We ran revPBE on Mg4HfSiO8 (space group No. 12) and found that its theoretical smallest valence-to-conduction band gap at the same k-point is 3.443 eV.

When RbNaS (space group No. 129) is calculated with HSE06+D3(BJ), the theoretical smallest valence-to-conduction band gap at the same k-point is 3.572 eV.

When ordered Hf0.5Zr0.5O2 (space group No. 115) (+3.6% uniaxial strain along [001], other dimensions held) is calculated with GW (G0W0 from PBE), the theoretical smallest valence-to-conduction band gap at the same k-point is 6.062 eV.

We ran HSE06@PBE on ZrCl4 (space group No. 13) (+2.4% uniaxial strain along [100], other dimensions held) and found that its theoretical smallest valence-to-conduction band gap at the same k-point is 5.228 eV.

When PbSnO3 (space group Amm2) is calculated with GW (G0W0 from PBE), the theoretical smallest valence-to-conduction band gap at the same k-point is 3.024 eV. Experiment gives PbSnO3 (Fd-3m) a band gap of 2.8 eV (powder, UV-vis diffuse reflectance).

When LiBiZr2O6 (space group No. 123) is calculated with HSE03, the theoretical smallest valence-to-conduction band gap at the same k-point is 3.506 eV.

We ran DFT-PBEsol on ordered Ge0.25Si0.75O2 (space group No. 143) (+1.6% uniaxial strain along [0001]) and found that its theoretical smallest valence-to-conduction band gap at the same k-point is 4.707 eV.

When a nanosheet of ZnCl2 (+1% biaxial strain in its plane) is calculated with DFT-PBE, the theoretical smallest valence-to-conduction band gap at the same k-point is 4.424 eV.